First-principles data

r2SCAN+rVV10 gives α-PtO2 (P6_3mc) a rate of change of the band gap with pressure of -28.0 meV/GPa, a computed dE_g/d ln V of 1.64 eV, a computed change in the smallest direct energy gap per unit volumetric strain of 0.33 eV and a bulk modulus B of 58.4 GPa. When PtO2 (Pa-3) is measured, the bulk modulus is 314 GPa.
GW (G0W0 from r2SCAN) predicts that HgIn2S4 thiospinel has a computed band gap of 1.49 eV. Experiment gives it a band gap of 1.64 eV (300 K, optical transmission).
DFT (r2SCAN) gives tetragonal PbCuF4 (I4/mcm) a computed band gap of 1.94 eV.
DFT (r2SCAN) predicts that trigonal YPd3As2 (P-3m1) has a reflectivity for light of wavelength 450 nm of 38 %, a reflectivity for light of wavelength 550 nm of 37 %, a reflectivity for light of wavelength 633 nm of 41 % and a reflectivity for light of wavelength 650 nm of 44 %.